HfF4(100) with a single extra HfF4 formula unit, reaction HfCl* + F* + HCl(g) → HfCl2* + HF(g) at the added Hf atom (originally bonded to 6 F), 1.52 nm² cell by r2SCAN+rVV10 (remark: not checked against measurements) -> reaction energy ΔE for taking up the ligand 0.27 eV
amorphous InGaZnO4 cooled from the melt at 3 K/ps, O atom (of those within 4 Å) whose 1s level changes most at interstitial H (charge -1) by LAK on r2SCAN geometries (remark: such values missed their lab check; a learned potential made the glass; most sites include a lasting rearrangement of the glass; most sites probably have a lower form) -> ¹⁷O C_Q magnitude (mean of the 4 sites with 1 In and 2 Ga neighbors) 4.74 MHz, size of the quadrupole coupling C_Q of ¹⁷O (mean over the 3 sites where it's bonded to 1 In, 1 Ga and 1 Zn) 4.33 MHz, size of the quadrupole coupling C_Q of ¹⁷O (mean over the 3 sites where it's bonded to 1 In, 1 Ga and 2 Zn) 2.90 MHz
lone Ta adatom on the Ru(0001)-(1×1)-H surface with H at the fcc sites by r2SCAN+rVV10 (remark: the adatom is metastable, as it's lower once it enters or rearranges the surface) -> shortest distance to an Ru atom at the most stable adsorption site 2.37 Å, vertical adatom height in the most favourable adsorption site, referenced to the clean surface's outermost atom 0.86 Å, QTAIM (Bader) charge at the minimum-energy site 1.04 e, absolute value of the Hirshfeld-projected spin moment on the adatom, most stable site 0.00 μB
amorphous In-Ga oxide (In:Ga = 1:1), O atom (bonded to 2 In and 1 Ga; 3.18 Å from the defect) at interstitial H (charge -1; as a hydroxyl; nearest metals In at 2.4 Å, Ga at 2.5 Å, In at 2.5 Å, In at 2.7 Å and Ga at 3.0 Å) by LAK on r2SCAN geometries (remark: such values missed their lab check; a learned potential made the glass; metals trap two of the electrons, and in HSE06 such forms are almost never as stable as charge +1; includes a lasting rearrangement of the glass) -> C_Q (e²qQ/h) of ¹⁷O 4.82 MHz
a-Ga2O3 with interstitial O, charge -1, with O bonded to Ga at 1.84 Å, Ga at 1.94 Å by r2SCAN meta-GGA (remark: a learned potential made the glass) -> q_Bader of that O -0.89 e
clean GaP(001)-2×4 with mixed dimers, reaction GaCl(g) → GaCl* (adsorption of a growth species), 2.36 nm² cell by r2SCAN+rVV10 (remark: a bond of the slab itself opens) -> shortest bond from the adsorbed Ga to the surface's P 2.29 Å, shortest bond from the adsorbed Ga to the surface's Ga 2.40 Å
W (110), bare, reaction MoCp2H2 → MoH(C5H5)2* + H* (MoCp2H2 = bis(cyclopentadienyl)dihydridomolybdenum) at a full inhibitor layer of aniline (bound by aniline → C6H6N* + ½ H2; 2.0 per nm²), 1.48 nm² cell by r2SCAN+rVV10 (remark: not checked against measurements; a spectator ligand has slipped on or left its metal) -> ΔEr for forming the adsorbed products from the non-interacting reactants -1.53 eV
the (111) twin boundary in monoclinic ZrO2 by r2SCAN meta-GGA -> r_void,max (void center to nearest nucleus) 2.20 Å
amorphous Al2O3 surface with an OH density of 7.2 nm⁻², reaction O-H* + Mo(PhEt)2 → O-Mo(PhEt)(PhEt·H)* (Mo(PhEt)2 = bis(ethylbenzene)molybdenum) at a full inhibitor layer of acetic acid (bound by AcOH + OH* → C2H3O2* + H2O; 5.4 per nm²), less one molecule per cell,, 1.11 nm² cell, gas at 10 Pa by transition-state theory on HSE06-D3(BJ)//r2SCAN+rVV10 (remark: not checked against measurements; a surface atom is drawn up, over an unknown barrier; an unconfirmed saddle; one patch of a glass that a learned potential made; the product can fall back, so it assumes a further step that takes 1 s; the reference layer relaxed to a lower form; the slab has a lower form; with estimated vibrations) -> common logarithm of the net per-site reaction rate in s⁻¹ at 150 °C, competition from other reactions ignored -38.2, common logarithm of the net per-site reaction rate in s⁻¹ at 250 °C, competition from other reactions ignored -34.0, common logarithm of the net per-site reaction rate in s⁻¹ at 350 °C, competition from other reactions ignored -31.1
ZnO, Zn-site In, charge +1, no free-carrier scattering, 1e20 defects/cm³ by r2SCAN + T-matrix and Boltzmann transport (remark: this method missed its lab check on dopants that give free carriers) -> average phonon-defect scattering rate at 1.5 THz due to the mass difference only 0.78 ns⁻¹, average phonon-defect scattering rate at 2 THz due to the mass difference only 4.0 ns⁻¹, average phonon-defect scattering rate at 3 THz due to the mass difference only 21 ns⁻¹, average phonon-defect scattering rate at 4 THz due to the mass difference only 15 ns⁻¹
FeSi-type RhSn by r2SCAN meta-GGA -> cell length a 5.154 Å [expt.: a = 5.134 Å (cubic chiral B20 (FeSi type))]
reactant complex of the gas-phase abstraction Ru(C6H6)(chd) + OH → Ru(cyclo[CH2CHCHCHCHCH])(C6H6) + H2O, doublet; chd: 1,3-cyclohexadiene by r2SCAN-D4//ωB97X-D3(BJ) (remark: not checked against measurements) -> enthalpy minus the summed enthalpies of the isolated reactants, all at 298 K -156.0 kJ mol⁻¹
gas-phase reaction Mg(NEtMe)2 → Mg(NEtMe) + NEtMe by ωB97M-V//PBE0-D3(BJ) (remark: not checked against measurements) -> bond dissociation energy at 298 K (as an enthalpy) 296.8 kJ mol⁻¹, Gibbs free energy change of the reaction at 298 K and 1 bar 241 kJ mol⁻¹, Gibbs free energy change of the reaction at 500 K and 1 bar 201 kJ mol⁻¹, Gibbs free energy change of the reaction at 700 K and 1 bar 161 kJ mol⁻¹
gaseous S(O)H⁺, singlet, cation of: hydridooxosulfur by ωB97X-D3(BJ) -> harmonic wavenumber of normal mode 1 of 3 in order of increasing frequency 1119 cm-1, harmonic wavenumber of normal mode 2 of 3 in order of increasing frequency 1340 cm-1, harmonic wavenumber of normal mode 3 of 3 in order of increasing frequency 2460 cm-1
WSi2, step along [1-11] on the (110) surface, C11b structure, unreconstructed, one layer high, from the vicinal (3 2 -1) surface with terraces 9.8 Å wide, second lowest-energy edge termination in PBEsol at midway chemical potentials, whose least coordinated atom is Si with 5 neighbours, with 1 more Si atom per period than the crystal and its terraces would have, for the Si atom with 7 neighbours within 3.13 Å by GGA-PBEsol -> outward displacement from the bulk position normal to the vicinal surface -0.03 Å, average change from bulk in the lengths of bonds to neighboring atoms -0.1 %
Si-Si bond cleavage in Si(SiH3)2(OH)-SiH3 (a cluster model of silicon) by NH3 in aqueous solution, 3 further explicit waters, etchant at 1 mol/L, direct path with no adduct by ωB97M-V/SMD//B3LYP-D4 (remark: this method missed its lab check; the change with temperature is unreliable) -> Δ‡G at 80 °C (greatest increase from the reactants or any preceding local minimum) 129.2 kJ mol⁻¹, per-bond log10 TST rate (rate in s⁻¹) for 1 M etchant at T = 80 °C -6.2
a-HfO2/a-InGaZnO4 interface with a nearby oxygen vacancy, 2.6 Å into the amorphous InGaZnO4 from interface 2, total charge +2, reaction: H in the O vacancy + H on a nearby anion → the vacancy + H2 by HISS (remark: one path at one site in one model; the end was held apart, and is no minimum; the H2 is bound to the site; not checked against measurements) -> reaction energy ΔEr (EFS − EIS) 1.75 eV
MoO2Br(ads) → MoOBr(ads) + O(ads) on the Mo(111) surface by RPBE//rev-vdW-DF2 (remark: this method puts whole depositions too far uphill) -> energy change of the surface reaction, each species adsorbed on its own 0.41 eV
clean RuAl(110) surface, surface Al atom (bonded to 6 Ru and 4 Al, and to C of the adsorbate; level with the adsorbate-free surface's top heavy atom) beside intact adsorbed CH2, coverage 1.00 per nm² by PBEsol ΔSCF on r2SCAN+rVV10 geometries (remark: its lab check passed, but had no case like this; its calibration, in a metal, may not carry over) -> Al 2p3/2 BE (vs. EF, one-point calibration to experiment) 72.25 eV
wurtzite GaN with Sc on 33.3% of the cation sites, (0001) film at 0% biaxial strain, one quasi-random Ga32Sc16N48 cell by r2SCAN+rVV10 (remark: this method missed its lab check) -> high-frequency dielectric constant perpendicular to the c axis 5.75, εzz^∞ (z ∥ c) 5.92
interstitial O in a stack of orthorhombic Hf0.5Zr0.5O2 between W(001) electrodes with 6.0 more O per nm², in the electrode's outer plane at interface 2, 7.5×10¹³ per cm² by HSE06 hybrid DFT (remark: one site in one model; includes a wider rearrangement of the stack; only its sign was checked against measurements) -> Δφbn (positive if EWF rises) -0.07 eV
gas-phase reaction Sn(SiH3)Cl3 → Sn(SiH3)Cl2 + Cl by a collision-limit estimate on PBE0-D3(BJ) (remark: not checked against measurements) -> common logarithm of an upper bound on the high-pressure-limit rate constant in s⁻¹ at 200 °C -21.7, common logarithm of an upper bound on the high-pressure-limit rate constant in s⁻¹ at 300 °C -14.8, common logarithm of an upper bound on the high-pressure-limit rate constant in s⁻¹ at 400 °C -10.0
clean Si(111)-2×2 with adatoms, reaction SiH3Cl(g) → SiH2Cl* + H* (dissociative adsorption; SiH2Cl goes to the Si rest atom and H to the Si adatom) at an adatom and the nearest rest atom (bare Si and bare Si), 1.54 nm² cell by r2SCAN+rVV10 (remark: its k-points omit Γ, so the gap may be too wide) -> vacuum-referenced highest occupied level of the unreacted slab -5.12 eV, energy of the slab's lowest unoccupied state relative to the vacuum level before reaction -4.34 eV
InAs (F-43m, no. 216), coherent twin boundary on (111), a rotation twin, under 3% compressive strain along the plane's normal, counting the work against that constant stress by PBEsol on r2SCAN geometries -> potential energy offset for electrons across the fault, cation-face side minus anion-face side 0.015 eV
formation of V(NH2)(OH)Cl3 from VOCl3 and NH3 via gas-phase addition by ωB97X-D3(BJ) -> entropy change of the reaction at 298 K and 1 bar -137.6 J/(mol K), change in zero-point energy on reaction 4.6 kJ mol⁻¹
free-standing 2H-MoSe2 ML with W at one Mo site and an H atom adsorbed beside it by HSE06 hybrid DFT (remark: the same atoms are lower as another defect; such sites, shapes and spins missed their lab check) -> M_tot (spin only, q = 0) 1 μB, shortest W–Se interatomic distance at charge 0 2.52 Å, atomic charge of W by Bader partitioning, total charge 0 1.20 e, shortest H–Se interatomic distance at charge 0 1.52 Å, perpendicular height of the H atom above the sheet's outermost atomic plane for q = 0 1.15 Å, atomic charge of H by Bader partitioning, total charge 0 -0.07 e
amorphous In-Ga-Zn oxide (In:Ga:Zn = 1:1:4), O atom (neighbours Ga at 1.90 Å (which has 4 O), Zn at 1.94 Å (4 O), Zn at 1.98 Å (3 O), Zn at 2.06 Å (4 O); 3.45 Å from the defect) at an O vacancy (charge 0; the missing O was bonded to 4 Zn; nearest metals Zn at 1.5 Å, Zn at 1.8 Å, Zn at 1.9 Å, Zn at 2.8 Å and Zn at 3.3 Å) by r2SCAN meta-GGA (remark: not checked against measurements; a learned potential made the glass; with the core hole its sign may differ) -> O 1s XPS binding energy shift (initial-state approximation) referenced to the mean of all O sites in the defect-free film 0.17 eV, initial-state chemical shift of the O 1s XPS binding energy from the same atom's defect-free value 0.53 eV
hydroxyl-terminated bixbyite Y2O3(111) with 3.1 bridging OH groups per square nanometer, surface Y atom (bonded to 5 O, and to O of the adsorbate; 1.3 Å below the adsorbate-free surface's top heavy atom; one of 2 alike) beside the adsorbed product of the step O-H* + MoO2Cl2 → O-MoO2Cl* + HCl, coverage 0.52 per nm² by PBEsol ΔSCF on r2SCAN+rVV10 geometries (remark: its lab check passed, but had no case like this; the product may have lower forms; less sure for a transition metal in a compound) -> EB(Y 3d5/2) − EB(substrate Y 3d5/2) 0.17 eV
the gas-phase reaction CpH → Cp + H by a collision-limit estimate on r2SCAN-D4//PBE0-D3(BJ) with Lindemann falloff (remark: not checked against measurements) -> log10 of the upper-bound rate coefficient in s⁻¹ (300 °C, 100 Pa N2 buffer gas) -12.4
HfO2 (Pca2₁), (111) film at +2% biaxial strain, single domain, axis 1 the long one and 3 along the polarization as counted from fluorite by GGA-PBEsol (remark: not checked against measurements) -> stress-form piezoelectric constant (e33) -1.36 C/m², stress-form piezoelectric constant (e31) -2.40 C/m², stress-form piezoelectric constant (e32) -1.60 C/m², stress-form piezoelectric constant (e15) -0.42 C/m², stress-form piezoelectric constant (e24) 0.68 C/m²
gaseous Fe(CO)3(SMe2), name: tricarbonyl(dimethyl sulfide)iron by binary-encounter-Bethe (BEB) theory on Hartree-Fock orbitals with an ωB97M-V threshold (remark: not checked against measurements; Hartree-Fock's electronic state may differ from DFT's; a ground state's spin is unsure) -> total electron-impact ionization cross section Q_ion(50 eV) 16.8 Å², total electron-impact ionization cross section Q_ion(70 eV) 18.6 Å², total electron-impact ionization cross section Q_ion(100 eV) 18.9 Å², total electron-impact ionization cross section Q_ion(200 eV) 16.1 Å², total electron-impact ionization cross section Q_ion(500 eV) 10.0 Å², total electron-impact ionization cross section Q_ion(1000 eV) 6.26 Å²
Si3N4/Al0.25Ga0.75N structure with polar interfaces, N atom (bonded to 3 Si at 1.73 to 1.80 Å; 1.8 Å from the defect's centre; 1.7 Å into the amorphous Si3N4 from the interface at the N face (000-1) of Al0.25Ga0.75N) at a Si dangling bond (backed by three N) (charge +1; 0.6 Å into the amorphous Si3N4 from the interface at the N face (000-1) of Al0.25Ga0.75N) in a stack by HSE06 ΔSCF (remark: atoms' shifts narrowly missed their lab check; one small model of the interface; includes this model's interface dipole) -> EB(N 1s) − ⟨EB⟩(N 1s inside defect-free Al0.25Ga0.75N) 1.12 eV